Calculated properties

Cu4ZrTe4 (P-43m); r2SCAN+rVV10; electron effective mass: 1.01 electron masses
CsKAu (Pnma, No. 62); LDA; density: 5.48 g/cm³; states at Fermi level: 0.65 per eV per atom
YSe2 (P4/nmm); r2SCAN; calculated band gap: 0.00 eV
KTlTe₂ (P6̄m2, No. 187); r2SCAN+rVV10; density: 5.08 g/cm³; energy above competing phases: 78 meV/atom; cohesive energy: 2.66 eV/atom
AcAuBi₂ (I4/mmm, No. 139); r2SCAN+rVV10; density: 11.85 g/cm³; energy above competing phases: 83 meV/atom; cohesive energy: 3.90 eV/atom; states at Fermi level: 0.42 per eV per atom
Ti₂V₂BeC₄ (P3m1, No. 156); r2SCAN; formation energy: -0.67 eV per atom
PdTeSe (P3m1, No. 156); anisotropic Eliashberg theory in PBEsol; superconducting temperature by anisotropic Eliashberg theory: 0.9 K
CsCl-type CsH (Pm-3m); r2SCAN; formation energy: -0.25 eV per atom; vs measured: CsH (cubic, Fm-3m): formation enthalpy -54 kJ/mol (298 K)
BaPbF₆ (C2/m, No. 12); r2SCAN+rVV10; volume: 14.8 Å³ per atom; vs measured: BaPbF6 (R-3m): volume 15.08 Å³/atom (diffraction)
KGaAl (P4/nmm, No. 129); r2SCAN; density: 2.80 g/cm³; energy above competing phases: 45 meV/atom; states at Fermi level: 0.49 per eV per atom
CaMg₂Bi₂ (P3̄m1, No. 164); r2SCAN with spin-orbit coupling; inversion energy by r2SCAN (negative if inverted): 0.64 eV
ZrCuSiAs-type LaZnAsO (P4/nmm); r2SCAN+rVV10; hole mass in the heaviest direction: 1.93 mₑ; holes' distance to the next band at their edge: 0.00 eV; electrons' least distance to the next band, among the states near their edge: 0.70 eV; holes' least distance to the next band, among the states near their edge: 0.00 eV; mean mass of the heavier carrier: 0.43 mₑ